Calculated properties

* monoclinic hafnium(IV) oxide (No. 14): r²SCAN cell volume per atom 11.4 A^3/atom; vs experiment: volume = 11.53 Å³/atom (diffraction)
* ScZn<sub>2</sub> (No. 191): BEEF-vdW cell volume per atom 17.8 A^3/atom
* NaScSe2 (R3m): GGA-PBEsol cell volume per atom 22.8 A^3/atom
* cubic perovskite potassium zinc trifluoride: MACE-MPA-0 (machine-learned potential) cell volume per atom 14.2 A^3/atom; vs experiment: volume = 13.29 Å³/atom (diffraction)
* SiC (carborundum) (No. 156): non-SCC DFTB (tight binding) cell volume per atom 10.5 A^3/atom; vs experiment: SiC (51-layer polytype, R3m): volume = 10.34 Å³/atom (diffraction)
* Ta<sub>3</sub>Ga (No. 223): mBEEF cell volume per atom 16.7 A^3/atom
* Ca<sub>3</sub>Se<sub>2</sub>Te (No. 164): LDA cell volume per atom 26.2 A^3/atom
* Cd<sub>2</sub>HgS<sub>2</sub>Te (No. 44), (010) plane strained biaxially by -1.5%: LDA cell volume per atom 26.9 A^3/atom
* Sc<sub>6</sub>CoNi<sub>3</sub>Zn<sub>2</sub> (No. 107), (001) plane strained biaxially by -0.8%: HSE cell volume per atom 16.4 A^3/atom
* Sn3Si7 (Imm2): LDA cell volume per atom 23.6 A^3/atom
* Li (Fm-3m): GGA-PBEsol cell volume per atom 20.1 A^3/atom; vs experiment: volume = 21.35 Å³/atom (diffraction)
* zinc-blende mercury(II) selenide: r²SCAN cell volume per atom 29.6 A^3/atom; vs experiment: volume = 28.07 Å³/atom (diffraction)
* ordered PbS<sub>0.75</sub>Te<sub>0.25</sub> (No. 12): LDA cell volume per atom 26.2 A^3/atom
* In<sub>2</sub>GeO (No. 122): HSE cell volume per atom 21.7 A^3/atom
* SrCaIr4Ge4 (Cmmm), +1% biaxial strain in the (001) plane: GGA-PBEsol cell volume per atom 18.4 A^3/atom
* CsMgI<sub>3</sub> (cesium magnesium triiodide) (No. 194): PET-OMAD-S+D3(BJ) (machine-learned potential) cell volume per atom 36.3 A^3/atom
* GaAl<sub>4</sub>P<sub>2</sub>As<sub>3</sub> (No. 119), uniaxial [110] strain of +0.75%: PET-OMat-S (machine-learned potential) cell volume per atom 22.5 A^3/atom
* Ge3C (R3m), -2.25% uniaxial strain along [11-20]: GGA-PBEsol cell volume per atom 16.9 A^3/atom
* CsSrAs (P4/nmm): LDA cell volume per atom 37.8 A^3/atom
* rock-salt gallium mononitride, uniaxial [001] strain of -2%: GGA-PBEsol cell volume per atom 9.3 A^3/atom; vs experiment: unstrained GaN (P63mc): volume = 11.52 Å³/atom (diffraction)
* LaAu<sub>2</sub>ZnCd (No. 22): r²SCAN cell volume per atom 22.2 A^3/atom
* TiTa<sub>3</sub>Si<sub>2</sub> (No. 42): GGA-PBEsol cell volume per atom 15.6 A^3/atom
* MgCdSSe (No. 156), under 3 GPa: GGA-PBEsol cell volume per atom 24.2 A^3/atom
* Mg<sub>2</sub>AsN<sub>3</sub> (No. 36): MS-B86bl cell volume per atom 12.3 A^3/atom
* SrIBr (strontium bromoiodide) (No. 62): GGA-PBEsol cell volume per atom 32.1 A^3/atom
* LaLiBi<sub>2</sub> (No. 129): GGA-PBEsol cell volume per atom 27.2 A^3/atom
* Ca6SnPbNF (F-43m): B3PW91 cell volume per atom 23.9 A^3/atom
* MgTiCu<sub>4</sub>In<sub>2</sub> (No. 123): HSE cell volume per atom 15.5 A^3/atom
* In<sub>2</sub>AlP<sub>3</sub> (No. 186): r2SCAN+D3(BJ)-ATM cell volume per atom 23.7 A^3/atom
* Mo2ReSSe5 (Cm), -1.6% biaxial strain in the (001) plane: rVV10 cell volume per atom 20.2 A^3/atom
* AuPbCl<sub>3</sub> (No. 6): GGA-PBEsol cell volume per atom 31.4 A^3/atom
* In3BAs3Sb (Pm): PET-MAD-S 1.6 (machine-learned potential) cell volume per atom 25.7 A^3/atom